{"formula": "Co8Ga", "sg": "I4/mmm", "xc": "r²SCAN", "V/N [Å^3/atom]": 11.1}
{"formula": "Mo16FeNi31", "sg": "Fmm2", "case": "spin-restricted", "xc": "r²SCAN", "V/N [Å^3/atom]": 12.0}
{"formula": "Ta3V3C", "sg": "Fd-3m", "xc": "r²SCAN", "V/N [Å^3/atom]": 14.2}
{"formula": "SmTaB4", "sg": "P6/mmm", "xc": "r2SCAN+rVV10", "V/N [Å^3/atom]": 10.6}
{"formula": "Co2Si", "sg": "Pnma", "xc": "r²SCAN", "V/N [Å^3/atom]": 10.4, "lab value": "volume = 10.89 Å³/atom (diffraction)"}
{"formula": "Zn8AlO5(BO3)2(OH)3", "sg": "C2", "xc": "r2SCANh", "V/N [Å^3/atom]": 12.1}
{"formula": "alpha-BaAl2Ge2", "xc": "r2SCAN+rVV10", "V/N [Å^3/atom]": 23.9, "lab value": "volume = 23.98 Å³/atom (diffraction)"}
{"formula": "BiInS", "sg": "Pnma", "xc": "r2SCAN+rVV10", "V/N [Å^3/atom]": 28.8}
{"formula": "Pd16C", "sg": "Im-3m", "case": "spin-restricted", "xc": "r²SCAN", "V/N [Å^3/atom]": 14.5}
{"formula": "Sr4Hf3O10", "sg": "I4/mmm", "xc": "r²SCAN", "V/N [Å^3/atom]": 14.5}
{"formula": "Mn3Ga2O8", "sg": "C2/m", "xc": "r2SCAN+U+rVV10", "V/N [Å^3/atom]": 10.7}
{"formula": "Ge3TeSe2", "sg": "P-3m1", "xc": "rev-vdW-DF2", "V/N [Å^3/atom]": 23.8}
{"formula": "chalcopyrite silver aluminum selenide", "xc": "r²SCAN", "V/N [Å^3/atom]": 24.6, "lab value": "volume = 23.83 Å³/atom (diffraction)"}
{"formula": "Bi2SnTe4", "sg": "R-3m", "xc": "vdW-DF-cx", "V/N [Å^3/atom]": 33.2}
{"formula": "antifluorite Mg2Ge", "sg": "Fm-3m", "xc": "r²SCAN", "V/N [Å^3/atom]": 21.4}
{"formula": "LiGe3AsTe5", "sg": "R3m", "xc": "r2SCAN+rVV10", "V/N [Å^3/atom]": 26.2}